DFT results

1. rhombohedral MgGe2 (space group R-3m, rhombohedral): MS1 cell volume per atom 21 Å³ per atom
2. hexagonal ZnTe (space group P6422, hexagonal): PET-MAD-S 1.6 (machine-learned potential) cell volume per atom 26 Å³ per atom [observed: ZnTe (F-43m): volume = 28.22 Å³/atom (diffraction)]
3. rhombohedral MgCd5Te6 (space group R3, rhombohedral): r²SCAN cell volume per atom 35 Å³ per atom
4. rhombohedral HfSn2Se6 (space group R-3, rhombohedral): BEEF-vdW cell volume per atom 29 Å³ per atom
5. trigonal RbKSeS (space group P3m1, trigonal): r²SCAN cell volume per atom 35 Å³ per atom
6. monoclinic Ba2BiTaO6: r²SCAN cell volume per atom 16 Å³ per atom
7. cubic IrSn2 (space group Fm-3m, cubic): MACE-MPA-0 (machine-learned potential) cell volume per atom 22 Å³ per atom [observed: volume = 21.22 Å³/atom (diffraction)]
8. orthorhombic CdPtSn2O6 (space group Cmmm, orthorhombic): PET-OMat-S (machine-learned potential) cell volume per atom 13 Å³ per atom
9. trigonal RbNaZn2Sb2 (space group P-3m1, trigonal): PET-OMat-S (machine-learned potential) cell volume per atom 31 Å³ per atom
10. tetragonal Ag2ScGe (space group P4/mmm, tetragonal): rVV10 cell volume per atom 19 Å³ per atom
11. tetragonal RbNaMg2As2 (space group P4mm, tetragonal): r²SCAN cell volume per atom 27 Å³ per atom
12. RuAu3 (space group Pm-3m): DFT-LDA cell volume per atom 16 Å³ per atom
13. SrZn2GeSi (space group Fmm2): SOGGA cell volume per atom 19 Å³ per atom
14. Al (space group R-3m): HSE cell volume per atom 16 Å³ per atom [observed: Al (Fm-3m): volume = 16.41 Å³/atom (diffraction)]
15. monoclinic In3Bi2 (space group C2/m, monoclinic): PET-OMat-S (machine-learned potential) cell volume per atom 34 Å³ per atom
16. monoclinic MgAl2F8 (space group C2/m, monoclinic): PBEsol+D3(BJ) cell volume per atom 13 Å³ per atom
17. tetragonal MnFe2Co3 (space group P4/mmm, tetragonal), +2.4% equibiaxial strain in (110): HISS cell volume per atom 13 Å³ per atom
18. orthorhombic LaPtAs (space group Cmcm, orthorhombic): r²SCAN+SOC cell volume per atom 23 Å³ per atom
19. Cd2Be2S3Se (space group R3m), -0.5% uniaxial strain along [1-100]: r²SCAN+rVV10 cell volume per atom 20 Å³ per atom
20. cubic Sc6Sn2C (space group Fm-3m, cubic): r²SCAN cell volume per atom 21 Å³ per atom
21. Lu4NO3 (space group Pm-3m): HSE12s+SOC cell volume per atom 13 Å³ per atom
22. tetragonal HgSnAs2 (space group I-42d, tetragonal): mBEEF cell volume per atom 28 Å³ per atom
23. orthorhombic NaGaH4 (space group Cmcm, orthorhombic): r²SCAN cell volume per atom 13 Å³ per atom [observed: volume = 13.32 Å³/atom (diffraction)]
24. monoclinic TiCr5 (space group C2/m, monoclinic): r²SCAN cell volume per atom 12 Å³ per atom